trigonal SrPb2Te3 (#164) was studied in r2SCAN+rVV10, where its calculated widest gap near the Fermi level equals 1.523 eV and its calculated gap between filled and empty levels equals 1.523 eV.
Within HLE17, rhombohedral CaMgSc4O8 (#160) is found to have a calculated widest gap near the Fermi level of 4.210 eV and a calculated gap between filled and empty levels of 4.210 eV.
Within PBEsol+U, a neutral vacancy on the vanadium sublattice (v_V) in scheelite-type scandium vanadate (calculated in a cell of 24 atoms) (remark: doubtful) is found to have a calculated widest gap near the Fermi level of 1.462 eV. In experiments on undoped ScVO4 (I41/amd), the optical gap is 3.49 eV (77 K, lowest band of the luminescence excitation spectrum).
Carbon incorporated on the nitrogen sublattice (CN) in trigonal PNO (#145) (16.7% C substitution) was studied in GW (G₀W₀@r2SCAN), where its calculated widest gap near the Fermi level equals 3.428 eV and its calculated gap between filled and empty levels equals 2.558 eV.
Within LAK, a neutral Al interstitial in Al7P5As2 (R3m) (56-atom cell) (remark: doubtful: the moment doesn't fit the electron count, so bands are partly filled on this k-mesh) is found to have a calculated widest gap near the Fermi level of 0.700 eV and a calculated gap between filled and empty levels of 0.000 eV.
Within HSE06+D3(BJ), arsenic incorporated on the sulfur sublattice (AsS) (site 1 of 5) in monoclinic Hf4ZrS10 (#12) (5% As substitution) is found to have a calculated widest gap near the Fermi level of 0.800 eV, a calculated gap between filled and empty levels of 0.000 eV, a net spin moment of the cell of 1 μB and a largest spin moment on one atom of 0.284 μB.
Within HSEsol, phosphorus incorporated on the indium sublattice (PIn) in roquesite (copper indium sulfide) (1-in-8 replacement) is found to have a calculated widest gap near the Fermi level of 0.998 eV and a calculated gap between filled and empty levels of 0.998 eV. Experiment gives undoped CuInS2 (chalcopyrite, I-42d) a band gap of 1.5 eV (298 K).
Within PBE0, chlorine incorporated on the sulfur sublattice (ClS) (site 3 of 3) in trigonal HfSn3S3Se5 (#156) (1-in-9 replacement) is found to have a calculated widest gap near the Fermi level of 0.664 eV and a calculated gap between filled and empty levels of 0.000 eV.
Within N12-SX, magnesium incorporated on the nickel sublattice (MgNi) in rhombohedral Y2CoNiO6 (#148) (1-in-4 replacement) is found to have a calculated widest gap near the Fermi level of 1.477 eV, a calculated gap between filled and empty levels of 1.477 eV, a net spin moment of the cell of 10 μB and a largest spin moment on one atom of 1.621 μB.
rhombohedral TlTaF6 (#148) was studied in HSE06, where its calculated widest gap near the Fermi level equals 5.949 eV and its calculated gap between filled and empty levels equals 5.949 eV.
Within LDA, Mo3Te4 (R-3) is found to have a calculated widest gap near the Fermi level of 0.752 eV. In experiments on it, the band gap is 0 eV (hR15, a metal, no gap).
Within GGA-PBEsol, Zn substituting for Ti in β-Al2TiO5 (Cmcm) (1 in 6) (remark: doubtful: the moment doesn't fit the electron count, so bands are partly filled on this k-mesh) is found to have a calculated widest gap near the Fermi level of 2.648 eV and a calculated gap between filled and empty levels of 0.000 eV.
Silver incorporated on the silicon sublattice (AgSi) in cubic SiN2 (#205) (1-in-16 replacement) was studied in vdW-DF-cx, where its calculated widest gap near the Fermi level equals 3.216 eV and its calculated gap between filled and empty levels equals 0.000 eV.
Within DD-RSH-CAM, a neutral hydrogen interstitial (H_i) in rhombohedral La2FeAlO6 (#148) (calculated in a cell of 40 atoms) (remark: not the ground state; doubtful) is found to have a calculated widest gap near the Fermi level of 2.588 eV.
Arsenic incorporated on the selenium sublattice (AsSe) in monoclinic Ga2SSeTe (#9) (1-in-6 replacement) was studied in WC, where its calculated widest gap near the Fermi level equals 1.448 eV and its calculated gap between filled and empty levels equals 0.000 eV.
Within HISS, triclinic Cd2Hg2STe3 (#1) (remark: doubtful) is found to have a calculated widest gap near the Fermi level of 0.605 eV and a calculated gap between filled and empty levels of 0.605 eV.